Simulation summary

Compound  Symmetry  Case  Functional  Remark  Result  lab value
YZrTi2P2  I4mm, no. 107  -  PET-OMat-S (machine-learned potential)  without LO-TO splitting  highest zone-center phonon 327 cm-1  -
Sn3H12GaN  R3m, no. 160  -  vdW-DF-cx  -  calculated smallest direct gap 3.694 eV  -
Ag2NiSi  P63/mmc  -  HISS  -  calculated band gap 0.0 eV  -
Sc2GaP  Cmcm, no. 63  +1% equibiaxial strain in (001)  HSE06  -  calculated band gap 0.0 eV  -
cubic BN  -  +0.75% shear deformation between [110] and [001]  HSE06  -  calculated smallest direct gap 10.52 eV; energy relative to the unstrained cell 0.491 meV/atom; shear stress 3.609 GPa  BN (hexagonal (h-BN), P63/mmc): smallest direct gap = 6.45 eV (film, doped, 300 K, photocurrent excitation spectroscopy)
Y3LuCo4  Cm, no. 8  -  PBEsol  -  lowest optical phonon at the zone centre (negative if imaginary) 88.37 cm⁻¹  -
Ti3Cu4  I4/mmm, no. 139  +2% equibiaxial strain in (001)  EAM (force field)  without LO-TO splitting  highest zone-center phonon 271 cm-1  -
CsLiTe  P4/nmm  -  optB88-vdW  doubtful  electron effective mass 0.72 m_e  -
rock-salt TiN  Fm-3m, no. 225  +2% equibiaxial strain in (111)  SCAN+rVV10  -  volume 10 Å³/atom  unstrained TiN (Fm-3m): volume = 9.51 Å³/atom (diffraction)
MgPb2SnS4  C2/m, no. 12  -  PBEsol  doubtful: the gap is so narrow that the bands may be inverted  electron effective mass 0.25 m_e  -
Au2GaSb  R-3m  -  r2SCAN  -  volume 21 Å³/atom  -
ScAlPAs  Cm  -  PBEsol  without LO-TO splitting  highest zone-center phonon 392 cm-1  -
AlTe  C2/m, no. 12  -  HISS  -  calculated band gap 0.0 eV  -
W2Al2S5O3  P1, no. 1  -  HSE06  -  volume 16 Å³/atom  -
BaPbLu4O8  Amm2, no. 38  -  HSE06  -  formation energy -3.1 eV/atom  -
SnPtO4  Fdd2, no. 43  -  PET-OMAD-S (machine-learned potential)  -  volume 11 Å³/atom  -
Mo2PtB2  Immm, no. 71  in the Mo2CoB2 lattice  r2SCAN  -  resistivity at 300 K 19 μΩ cm  -
Bi2TiO5  Cmc21, no. 36  -  PBEsol  -  lattice constant a 15.75 Å; lattice constant b 5.574 Å; lattice constant c 5.500 Å; density 7.510 g/cm³; mean distance to the nearest neighbour 1.989 Å  -
Ba2AgCuS4  C2/m, no. 12  in the Sr2AgCuS4 lattice  PBEsol+DMFT  -  largest lasting moment of a d shell in the paramagnet 0.009 μB; largest instantaneous moment of a d shell 0.572 μB  -
CaCuGa2Ge  I4mm, no. 107  -  MACE-MPA-0 (machine-learned potential)  without LO-TO splitting  highest zone-center phonon 223 cm-1  -
Nb4V2CN  P-3m1, no. 164  -  r2SCAN  -  formation energy -0.4 eV/atom  -
ordered Sn0.25Ge0.75S2  P-4, no. 81  -  PBEsol  without LO-TO splitting  highest zone-center phonon 404 cm-1  -
TiV2Sn  Ama2, no. 40  -  SevenNet-0 (machine-learned potential)  doubtful: the cell is unstable against strain in DFT  shear modulus (Hill average) 43.47 GPa; Young's modulus (Hill average) 118.1 GPa; Poisson's ratio (Hill average) 0.359; longitudinal speed of sound in a polycrystal 5.330 km/s; transverse speed of sound in a polycrystal 2.502 km/s; elastic Debye temperature 332.4 K  -
In2Se  P-3m1, no. 164  -1% equibiaxial strain in (11-20)  PBEsol  -  lowest optical phonon at the zone centre (negative if imaginary) 86.96 cm⁻¹  -
In2Al2As3Sb  R3m, no. 160  -  HSE06  -  calculated smallest direct gap 0.229 eV  -
In4Al2As3Sb3  P3m1, no. 156  -  PBEsol  -  elastic constant C44 22.49 GPa; Poisson's ratio (Hill average) 0.292; Vickers hardness (empirical estimate) 3.807 GPa; longitudinal speed of sound in a polycrystal 4.073 km/s; transverse speed of sound in a polycrystal 2.209 km/s; elastic Debye temperature 237.3 K  -
hexagonal CdTe  -  +0.75% equibiaxial strain in (11-20)  PBEsol0  -  calculated smallest direct gap 1.816 eV  CdTe (P63mc): band gap = 1.47 eV (film, UV-Vis absorption)
ZnIn2Se4  R3m, no. 160  -  TASK  -  calculated band gap 0.7 eV  ZnIn2Se4 (defect chalcopyrite, I-4): band gap = 1.82 eV (photoelectric)
zinc-blende AlAs  F-43m  +1% biaxial strain in the (111) plane, other dimensions held  MACE-MPA-0 (machine-learned potential)  -  energy relative to the unstrained cell 2.892 meV/atom; mean in-plane stress, positive in tension 1.934 GPa  -
CaIrAl4Si2  P4/mmm, no. 123  -  HSE06  -  bulk modulus 102 GPa  -
L12 MnNi3  Pm-3m  -1% uniaxial strain along [001]  r²SCAN+rVV10  -  volume 11 Å³/atom  unstrained MnNi3 (Pm-3m): volume = 11.60 Å³/atom (diffraction)
Hg3SSe2  I-4m2, no. 119  -  LAK  doubtful: it includes the strain energy of another functional's geometry  formation energy 0.0 eV/atom  -